{"compound": "half-Heusler BiPtY", "method": "LDA", "cell volume per atom [Å^3/atom]": 23.8}
{"compound": "CrSb (chromium antimonide)", "space_group": "P63/mmc", "system": "started as wurtzite", "method": "PW91", "remark": "doubtful: it includes the strain energy of another functional's geometry", "ΔE relative to P63/mmc [meV/atom]": 293.1}
{"compound": "ordered Mg2Sn0.25Si0.25Ge0.5", "space_group": "I4/mmm", "method": "PET-OMat-S (machine-learned potential)", "cell volume per atom [Å^3/atom]": 22.9}
{"compound": "InB4AsSb4", "space_group": "R3m", "method": "MACE-MPA-0 (machine-learned potential)", "elastic stiffness constant C44 [GPa]": 4.22}
{"compound": "HfN4Si2", "space_group": "Pm", "system": "-2% uniaxial strain along [010]", "method": "GFN1-xTB (tight binding)", "energy relative to the unstrained structure [meV/atom]": 4.101, "applied uniaxial stress (σ > 0 for tension) [GPa]": -5.325}
{"compound": "ordered Y3Sc0.5Al0.5N4", "space_group": "C2/m", "system": "+1% biaxial strain in the (001) plane", "method": "GGA-PBEsol", "cell volume per atom [Å^3/atom]": 13.4}
{"compound": "RbN2 (rubidium nitride)", "space_group": "I4/mmm", "system": "on the lattice of CsN2", "method": "r²SCAN", "density of states within about 0.2 eV of the Fermi energy [states/eV per atom]": 0.840, "mean magnitude of the group velocity on the Fermi surface [10⁵ m/s]": 2.672}
{"compound": "TiVCo2Si2 (titanium vanadium cobalt silicide)", "space_group": "Pmc21", "system": "+2.4% uniaxial strain along [001], other dimensions held", "method": "GGA-PBE", "density of states within about 0.4 eV of the Fermi energy [states/eV per atom]": 0.797, "energy relative to the unstrained structure [meV/atom]": 6.513, "applied uniaxial stress (σ > 0 for tension) [GPa]": 6.870}
{"compound": "ordered LiTa0.5Nb0.5O3", "space_group": "R3", "system": "-0.8% uniaxial strain along [11-20]", "method": "HSE06@PBE", "calculated bandgap energy [eV]": 5.45}
{"compound": "MoTe2", "space_group": "Pa-3", "method": "rev-vdW-DF2", "cell volume per atom [Å^3/atom]": 25.3, "lab value": "MoTe2 (P63/mmc): volume 24.96 Å³/atom (diffraction)"}
{"compound": "Al4AsB4N7", "space_group": "Pmm2", "method": "rev-vdW-DF2", "calculated smallest valence-to-conduction band gap at the same k-point [eV]": 1.303}
{"compound": "intermetallic AuIn2", "space_group": "Fm-3m", "method": "GGA-PBEsol", "density of states within about 0.2 eV of the Fermi energy [states/eV per atom]": 0.349, "mean magnitude of the group velocity on the Fermi surface [10⁵ m/s]": 11.30, "Voigt–Reuss–Hill shear modulus [GPa]": 22.23, "Young's modulus (Voigt–Reuss–Hill average) [GPa]": 60.34, "elastic stiffness constant C11 [GPa]": 95.24, "elastic stiffness constant C12 [GPa]": 58.09}
{"compound": "Cu2V2O7", "space_group": "C2/m", "method": "LDA+U", "remark": "doubtful", "maximum atom-resolved spin moment [μ_B]": 0.697, "lab value": "Cu2V2O7 (Fdd2): ordered moment 0.84 μB (for Cu, 5 K, neutron powder diffraction)"}
{"compound": "Si6Ge5Sn", "space_group": "P3m1", "method": "MACE-MPA-0 (machine-learned potential)", "bulk modulus B0 [GPa]": 75}
{"compound": "ordered Hg0.5Zn0.5S", "space_group": "P3m1", "system": "+1% biaxial strain in the (10-10) plane", "method": "Stillinger-Weber (force field)", "energy relative to the unstrained structure [meV/atom]": 1.715, "mean biaxial stress (tension positive) [GPa]": 1.211}
{"compound": "YAgF4", "space_group": "R-3m", "method": "GGA-PBE", "ΔHf [eV per atom]": -3.04}
{"compound": "Zn6Se3TeS2", "space_group": "P2", "method": "GGA-PBEsol", "hole effective mass mh* harmonically averaged over directions [mₑ]": 0.356}
{"compound": "ordered HgSe0.25Te0.75", "space_group": "I-42m", "method": "Stillinger-Weber (force field)", "elastic stiffness constant C44 [GPa]": 18.61, "isotropic Poisson ratio (VRH)": 0.346, "polycrystalline longitudinal sound velocity [km/s]": 2.822, "transverse elastic wave velocity in the polycrystal [km/s]": 1.371, "Debye temperature derived from elastic moduli [K]": 144.1}
{"compound": "Zr2TiMoS8", "space_group": "P2/m", "system": "+2% uniaxial strain along [100]", "method": "rev-vdW-DF2", "unit-cell parameter a [angstrom]": 6.139, "b [angstrom]": 3.454, "cell length c [angstrom]": 11.46, "density ρ [g/cm^3]": 3.983, "average nearest-neighbor distance [angstrom]": 2.468, "distance from molybdenum to the closest atom in its first coordination shell [angstrom]": 2.460}
{"compound": "ThPd2Ge2 (thorium palladium germanide)", "space_group": "I4/mmm", "method": "GGA-PBEsol", "ΔHf [eV per atom]": -0.86}
{"compound": "ordered Sb2Se2.5S0.5", "system": "ultrathin sheet, +1.6% uniaxial strain in its plane, at right angles to a shortest lattice vector", "method": "PET-OMat-S (machine-learned potential)", "energy relative to the unstrained structure [meV/atom]": 0.342, "uniaxial stress (tension positive) [N/m]": 0.197}
{"compound": "ordered MnNi2In0.5Ga0.5", "space_group": "R-3m", "system": "-3.6% uniaxial strain along [1-100]", "method": "GGA-PBEsol", "calculated bandgap energy [eV]": 0.00}
{"compound": "TiSiC2", "space_group": "P63mc", "system": "on the lattice of HfSiC2", "method": "GGA-PBEsol", "remark": "doubtful", "static k value": 20.8}
{"compound": "zincblende Si0.5Ge0.5", "space_group": "F-43m", "system": "+0.75% biaxial strain in the (001) plane", "method": "GGA-PBE", "remark": "doubtful: the result may have an error that comes from the set-up or the analysis", "effective mass of electrons [mₑ]": 0.28}
{"compound": "Ge5SiTaW2", "space_group": "Cm", "method": "GGA-PBE", "density of states within about 0.2 eV of the Fermi energy [states/eV per atom]": 0.314}
{"compound": "Ba2SrTi3O9 (barium strontium titanium oxide)", "space_group": "Cmmm", "system": "+2% biaxial strain in the (001) plane", "method": "MACE-MPA-0 (machine-learned potential)", "energy relative to the unstrained structure [meV/atom]": 9.558, "mean biaxial stress (tension positive) [GPa]": 5.729}
{"compound": "diamond-cubic Ge", "space_group": "Fd-3m", "method": "LDA", "empirically estimated Vickers hardness [GPa]": 7.329, "polycrystalline longitudinal sound velocity [km/s]": 5.052, "transverse elastic wave velocity in the polycrystal [km/s]": 3.018, "Debye temperature derived from elastic moduli [K]": 351.6, "lab value": "Knoop hardness 750 kgf/mm², longitudinal speed of sound 5400 m/s, or 5.4 km/s (low frequency), transverse speed of sound 3.18 km/s (298 K, quasi-isotropic), Debye temperature 374 K (compiled low-temperature limit)"}
{"compound": "ordered CdSe0.5Te0.5", "space_group": "R3m", "method": "SCAN", "ΔE relative to P3m1 [meV/atom]": -2.14}
{"compound": "TiO2 (titanium oxide)", "space_group": "P3221", "system": "on the lattice of SnO2", "method": "HSE03", "calculated bandgap energy [eV]": 4.88, "lab value": "unstrained TiO2 (anatase, I41/amd): band gap 3.2 eV (bulk value)"}
{"compound": "GeS", "system": "ultrathin sheet", "method": "GGA-PBEsol", "ionization potential (IP) [eV]": 4.54}
{"compound": "gamma-CuBr", "space_group": "F-43m", "method": "BLYP", "cell volume per atom [Å^3/atom]": 26.1, "lab value": "volume 23.03 Å³/atom (diffraction)"}
{"compound": "V2Co21B6", "space_group": "Fm-3m", "method": "GGA-PBE", "ΔHf [eV per atom]": -0.25}